Measurements on GaN (P63mc) find a volume of 11.52 Å³/atom (diffraction). With PET-OMAD-S (machine-learned potential), we obtain for rock-salt gallium nitride (#225) a cell volume per atom of 9.4 Å³ per atom.
Experimentally, YTaO4 (C2/c) at ambient pressure has a band gap of 5.0 eV (transmittance). Calculations on tetragonal YTaO4 (yttrium tantalate) (#115) (at 5 GPa) with GW (G₀W₀@LDA) yield a theoretical minimum vertical band gap of 4.398 eV.
With r²SCAN+D3(BJ), we obtain for monoclinic Mo3SSe5 (#8) (-1.5% biaxial strain in the (001) plane) a theoretical minimum vertical band gap of 1.535 eV.
With MACE-MPA-0+D3(BJ) (machine-learned potential), we obtain for triclinic C3Se8 (#2) (remark: doubtful: it relaxed to a cell whose proportions differ from the given one's by over 8%) a cell volume per atom of 24.2 Å³ per atom.
With LDA, we obtain for orthorhombic intermetallic Ni3Li (#25) a compression modulus of 171 GPa.
Calculations on monoclinic AgSe2O5 (#15) (-3% biaxial strain in the (001) plane) with rev-vdW-DF2 yield a cell volume per atom of 14.6 Å³ per atom.
In the lab, CrSe (P63/mmc) shows a volume of 17.97 Å³/atom (diffraction). Calculations on hexagonal CrSe (chromium(II) selenide) (#194) with MS0 yield a cell volume per atom of 19.2 Å³ per atom.
Calculations on TaIrCo6 (P4/mmm) with r²SCAN (remark: doubtful) yield a cell volume per atom of 12.0 Å³ per atom.
With WC, we obtain for cubic intermetallic AgPdSn (#216) (on the lattice of AgAuSn) a theoretical energy gap of 0.00 eV.
With PBEsol+DMFT, we obtain for tetragonal intermetallic Ti2Ag (#139) (-2.25% uniaxial strain along [001]) a theoretical energy gap of 0.00 eV.
With r²SCAN, we obtain for Sr2HgSn (P4/mmm) (P4/mmm order with 67% unlike pairs) a density of 6.298 g/cc and an average nearest-neighbor distance of 3.486 Å.
Calculations on SrMgSCl2 (P2/m) with SOGGA11-X yield a theoretical minimum vertical band gap of 6.029 eV.
With PBEsol, we obtain for V5MnFe4 (P4/mmm) a formation energy from the elements of -0.20 eV per atom.
Calculations on hexagonal scandium tin phosphide (Sc3SnP2) (#194) with SevenNet-l3i5 (machine-learned potential) yield a shear modulus (VRH average) of 29.50 GPa, an aggregate Young's modulus Y (VRH) of 78.81 GPa, a C11 of 107.5 GPa, a C12 of 65.70 GPa, a C13 of 63.54 GPa and a C33 of 120.4 GPa.
Experiment gives GeSb4Te7 (amorphous) an optical gap of 0.5 eV (film, optical transmission). With SCAN0, we obtain for trigonal GST-147 (+1.5% shear strain between [0001] and [1-100]) a theoretical energy gap of 1.08 eV.
With r²SCAN+D3(BJ), we obtain for C4H12AuN2O6 (C2/c) a theoretical energy gap of 0.00 eV.
In the lab, unstrained Al2SiO5 (kyanite, P-1) shows a band gap of 9.4 eV (300 K, normal-incidence specular reflectance). Calculations on kyanite (Al2SiO5) (-3.6% biaxial strain in the (100) plane, other dimensions held) with HSEsol yield a theoretical minimum vertical band gap of 8.469 eV.
Calculations on rhombohedral Sb2Sc2Se3Te3 (#160) with HSE06+D3(BJ) yield a theoretical energy gap of 0.73 eV.
Calculations on Tl2ZnSnSe4 (I-42m) with AM05 yield a cell volume per atom of 26.6 Å³ per atom.
Calculations on monoclinic Al2NP (#8) with optB88-vdW (remark: doubtful: it includes the strain energy of another functional's geometry) yield a formation energy from the elements of -1.01 eV per atom.
With rVV10, we obtain for orthorhombic C2H2N2S (#62) (at 8 GPa) a cell volume per atom of 10.1 Å³ per atom.
Calculations on tetragonal intermetallic Au2NiIn (#139) with SevenNet-l3i5 (machine-learned potential) yield a C44 of 18.54 GPa, a VRH Poisson's ratio of 0.441, a longitudinal wave velocity of the polycrystalline aggregate of 3.391 km s⁻¹, a transverse wave speed c_T in a polycrystalline solid of 1.100 km s⁻¹ and a Debye temperature from elastic constants of 144.2 K.
With PET-OMat-S (machine-learned potential), we obtain for tetragonal intermetallic Mo4IrRhCo2 (#123) a shear modulus (VRH average) of 114.4 GPa, an aggregate Young's modulus Y (VRH) of 298.7 GPa, a C11 of 329.3 GPa, a C12 of 235.6 GPa, a C13 of 191.8 GPa and a C33 of 400.7 GPa.
With PET-OMat-S (machine-learned potential), we obtain for CsSrBi (P4/nmm) a lowest optical phonon frequency at Γ (imaginary shown as negative) of 30.13 cm^-1.